{"compound": "Co6IrPt", "space_group": "P4/mmm", "method": "SevenNet-l3i5 (machine-learned potential)", "Hill shear modulus [GPa]": 101.7, "VRH Young's modulus [GPa]": 264.0, "elastic stiffness c11 [GPa]": 268.8, "elastic stiffness c12 [GPa]": 185.5, "elastic stiffness c13 [GPa]": 184.0, "elastic stiffness c33 [GPa]": 317.9}
{"compound": "α-AgGaO2", "space_group": "R-3m", "method": "GGA-PBEsol", "Hill shear modulus [GPa]": 49.53, "VRH Young's modulus [GPa]": 134.4, "elastic stiffness c11 [GPa]": 245.1, "elastic stiffness c12 [GPa]": 89.96, "elastic stiffness c13 [GPa]": 84.17}
{"compound": "SeOH2", "space_group": "Pca21", "system": "at 6 GPa", "method": "HSE06+D3", "average volume per atom [Å³/atom]": 10}
{"compound": "GdPd₂Al₃", "space_group": "P6/mmm", "method": "PBEsol+SOC", "electronic density of states near the Fermi level (within about 0.2 eV) [states/eV per atom]": 0.469, "maximum atom-resolved spin moment [Bohr magnetons]": 6.774, "largest single-atom μ_orb (magnitude) [Bohr magnetons]": 0.041}
{"compound": "LiF2H", "space_group": "R-3m", "system": "+3% biaxial strain in the (11-20) plane", "method": "HSEsol", "calculated bandgap [eV]": 10.2}
{"compound": "K₂Al₂O₂TeS", "space_group": "Pmm2", "method": "r2SCAN+rVV10", "electronic density of states near the Fermi level (within about 0.2 eV) [states/eV per atom]": 0.165}
{"compound": "ordered Cd₀.₄Hg₀.₂Zn₀.₄Te", "space_group": "I4̄m2", "method": "GGA-PBEsol", "me* [m_e]": 0.04}
{"compound": "Fe₃CoMnNi", "space_group": "P4mm", "method": "PBEsol+DMFT", "maximum long-time d-shell magnetic moment in the paramagnetic phase [Bohr magnetons]": 2.304, "highest instantaneous on-site magnetic moment of the d electrons [Bohr magnetons]": 2.611}
{"compound": "KZrS₂", "space_group": "R3̄m", "method": "MS2", "electronic density of states near the Fermi level (within about 0.2 eV) [states/eV per atom]": 0.447, "average band velocity magnitude at EF [10⁵ m/s]": 4.710}
{"compound": "Pb₂ZrSnO₆", "space_group": "Pmm2", "system": "+1% isotropic strain within the (001) plane", "method": "WC", "remark": "doubtful", "orientationally averaged effective hole mass (harmonic average) [m_e]": 1.748}
{"compound": "Ti₆IrBi", "space_group": "Pm3̄", "method": "HISS", "lowest optical phonon frequency at Γ (imaginary shown as negative) [cm-1]": 99.99}
{"compound": "ScAl2P6", "space_group": "P6/mmm", "method": "MACE-MPA-0 (machine-learned potential)", "remark": "doubtful: it relaxed to a cell whose proportions differ from the given one's by over 8%", "lowest optical phonon frequency at Γ (imaginary shown as negative) [cm-1]": -147.0}
{"compound": "Hf₂Nb₃Te₄", "space_group": "Cm", "system": "sheared by +3.6% between the [001] and [010] axes", "method": "PET-OMAD-S (machine-learned potential)", "elastic strain energy [meV atom⁻¹]": 5.379, "shear stress τ [GPa]": 2.162}
{"compound": "C₄H₁₂Si", "space_group": "Pnma", "system": "2 GPa", "method": "r2SCAN+D3(BJ)", "average volume per atom [Å³/atom]": 8}
{"compound": "Hf₃VNi₄", "space_group": "P4/mmm", "method": "GGA-PBEsol", "VRH Young's modulus [GPa]": 108.2, "elastic stiffness c11 [GPa]": 194.5, "elastic stiffness c12 [GPa]": 156.4, "elastic stiffness c13 [GPa]": 147.3, "elastic stiffness c33 [GPa]": 223.2, "elastic stiffness c44 [GPa]": 49.34}
{"compound": "Nb₃Pt₄", "space_group": "I4/mmm", "method": "SG4", "electronic density of states near the Fermi level (within about 0.2 eV) [states/eV per atom]": 0.634}
{"compound": "alpha-ferric oxide", "space_group": "R3̄c", "system": "2.5 GPa", "method": "r2SCAN+rVV10", "remark": "doubtful: the result may owe much to the strain of another method's geometry", "calculated bandgap [eV]": 0.0, "experiment": "Fe2O3 (hematite, R-3c) at ambient pressure: band gap = 2.2 eV"}
{"compound": "Pt5Ni3", "space_group": "Cmmm", "system": "spins ferromagnetic", "method": "MS-B86bl", "remark": "doubtful: it includes the strain energy of another functional's geometry", "formation energy [eV/atom]": -0.1}
{"compound": "C3H6S", "space_group": "P21/c", "system": "at 3 GPa", "method": "HISS", "calculated bandgap [eV]": 3.2}
{"compound": "Ti₃Pd₂PtIn₃", "space_group": "P6̄2m", "system": "uniaxial strain ∥ [0001]: +3.6%, transverse dimensions constant", "method": "HSE", "calculated bandgap [eV]": 0.0}
{"compound": "FeS", "space_group": "P-6m2", "system": "at 12 GPa", "method": "r²SCAN", "remark": "not the ground state; doubtful", "average volume per atom [Å³/atom]": 13, "experiment": "FeS (P-62c) at ambient pressure: volume = 15.09 Å³/atom (diffraction)"}
{"compound": "La₂NiPtO₆", "space_group": "C2/m", "system": "↑↑↓ spin order", "method": "HLE16", "maximum atom-resolved spin moment [Bohr magnetons]": 1.388}
{"compound": "NiB₄", "space_group": "R3̄m", "system": "-1.6% isotropic strain within the (0001) plane", "method": "PET-OMat-S (machine-learned potential)", "average volume per atom [Å³/atom]": 7}
{"compound": "In2GaSe2S", "space_group": "P3m1", "method": "rev-vdW-DF2", "me* [m_e]": 0.08}
{"compound": "Pd5Au2Cu", "space_group": "I4/mmm", "system": "+1.5% uniaxial strain along [100]", "method": "r²SCAN", "electronic density of states near the Fermi level (within about 0.2 eV) [states/eV per atom]": 0.916, "elastic strain energy [meV atom⁻¹]": 1.450, "uniaxial stress σ (positive in tension) [GPa]": 1.870}
{"compound": "Ti₄C₃As", "space_group": "R3̄m", "method": "RPA@r2SCAN", "formation energy [eV/atom]": -0.9}
{"compound": "BaYPdNiO₅", "space_group": "P4mm", "system": "7.5 GPa", "method": "DFT-LDA", "electronic density of states near the Fermi level (within about 0.2 eV) [states/eV per atom]": 0.264}
{"compound": "Zr2Zn3Al3", "space_group": "Pmmm", "method": "HSE", "calculated bandgap [eV]": 0.0}
{"compound": "Ca₂CrP₃", "space_group": "P1̄", "method": "GGA-PBEsol", "lowest optical phonon frequency at Γ (imaginary shown as negative) [cm-1]": 109.3}
{"compound": "ZnNbF₆", "space_group": "Fm3̄m", "system": "under biaxial strain of -1.5% in the (001) plane, other dimensions fixed", "method": "r²SCAN", "mean nearest-neighbour distance [Å]": 1.967, "minimum distance from Zn to its nearest neighbors [Å]": 1.969, "d_max from Zn to its first coordination shell [Å]": 2.018}
{"compound": "Cu₃BiTe₄", "space_group": "P4̄3m", "method": "HSE", "remark": "doubtful: it includes the strain energy of another functional's geometry", "formation energy [eV/atom]": -0.1}
{"compound": "C40 NbSi2", "space_group": "P6222", "system": "+1.5% biaxial strain in the (10-10) plane", "method": "DFT-LDA", "electronic density of states near the Fermi level (within about 0.2 eV) [states/eV per atom]": 0.401}